Computed values

Q: What does PBEsol give for RbH8InN4 (P4/n, tetragonal) (+0.75% biaxial strain parallel to (001))?
A: The computed smallest direct gap is 2.606 eV.

Q: What does GLLB-SC give for gallium aluminum nitride (GaAl2N3) (Cm, monoclinic) (-2.4% [100] uniaxial strain)?
A: The computed smallest direct gap is 4.983 eV.
As measured, GaAl2N3 (alloy, P63mc) has a band gap of 4.87 eV (film, optical transmittance and reflectance).